MnCuCo₄Sn₂ (P4/mmm, tetragonal), +1.5% biaxial strain in the (001) plane
functional: HSE06
remark: doubtful: it relaxed to a cell whose proportions differ from the given one's by over 8%
average volume per atom: 15.0 Å3/atom

MgW₂O₆ (P-31m, trigonal)
functional: PET-OMAD-S (machine-learned potential)
lowest optical phonon frequency at Γ (imaginary shown as negative): -298.1 1/cm

GdY₃Al₄O₁₂ (Pm, monoclinic)
functional: PBEsol
formation enthalpy: -3.42 eV atom⁻¹

YSc₂Pd₃ (P4/mmm, tetragonal), at 5 GPa
functional: LDA
density of electronic states g(E) within roughly 0.2 eV on either side of the Fermi level: 0.679 states/eV per atom

Cu₂Ge (Fm-3m, cubic)
functional: HSE06
density of electronic states g(E) within roughly 0.2 eV on either side of the Fermi level: 0.303 states/eV per atom
average v_F: 12.96 10⁵ m/s

Zr₄PtCu (I422, tetragonal)
functional: PBEsol
density of electronic states g(E) within roughly 0.2 eV on either side of the Fermi level: 1.067 states/eV per atom

FeNi (R-3m, rhombohedral)
functional: MACE-MPA-0 (machine-learned potential)
energy per atom referenced to the CsCl-type structure: -45.76 meV/atom

SrCaSn₄O₁₀ (P1, triclinic)
functional: rigid-ion Morse (force field)
remark: without LO-TO splitting
highest optical phonon frequency at Γ: 779 1/cm

HoTlSe2 (R-3m)
functional: PET-OMat-S (machine-learned potential)
formation enthalpy: -1.39 eV atom⁻¹

TaCo₂ (Fd-3m, cubic), -3% uniaxial strain along [111]
functional: EAM (force field)
average volume per atom: 12.9 Å3/atom
observed: unstrained TaCo2 (Fd-3m): volume = 12.59 Å³/atom (diffraction)

SrTl₂P₂ (P6₃/mmc, hexagonal)
functional: r2SCAN
calculated energy gap: 0.00 eV

CeAu2Sn2 (I4/mmm)
functional: PET-OMat-S (machine-learned potential)
remark: doubtful: it relaxed to a cell whose proportions differ from the given one's by over 8%
lowest optical phonon frequency at Γ (imaginary shown as negative): -58.94 1/cm

Mg4LaAl3 (P4/mmm), on the lattice of Mg4LaGa3
functional: r2SCAN
average distance from each atom to its closest neighbor: 2.756 angstrom
average distance from the Al site to its first coordination shell: 2.690 angstrom

Y₂Pd₁₂BiSb (I4/mmm, tetragonal)
functional: PBEsol
density of electronic states g(E) within roughly 0.4 eV on either side of the Fermi level: 0.419 states/eV per atom

Ta₂Co₂AlAs (Fdd2, orthorhombic)
functional: HSE06
average volume per atom: 15.0 Å3/atom

AgFe2SbTe4 (Aem2), +1.2% biaxial strain in the (001) plane
functional: PBEsol
average volume per atom: 29.1 Å3/atom

CsKTi2O12I2 (C2), +2.4% biaxial strain in the (001) plane
functional: vdW-DF2
calculated energy gap: 1.95 eV

SbNiF₆ (R-3, rhombohedral), at 3 GPa
functional: PBEsol
magnetic moment: 0.16 μB per atom

AlSbSe (P21/m)
functional: HSE06+D3
incompressibility: 15 GPa

Ca₂AgCuS₂F₂ (P-4m2, tetragonal)
functional: PET-MAD-S 1.6 (machine-learned potential)
average volume per atom: 16.2 Å3/atom

AlBiSe (Pnma)
functional: mBEEF
median of the optical transition energies: 3.888 eV

Bi₃GaS₃Te₃ (Pm, monoclinic), +2.4% biaxial strain in the (001) plane
functional: r2SCAN
median of the optical transition energies: 3.060 eV

lutetium dodecaboride (Fm-3m, cubic), on the lattice of NpB12
functional: LDA
density of electronic states g(E) within roughly 0.4 eV on either side of the Fermi level: 0.073 states/eV per atom

Mo₂RhNi (Pmmn, orthorhombic), +0.75% biaxial strain in the (001) plane
functional: PBEsol
average volume per atom: 13.6 Å3/atom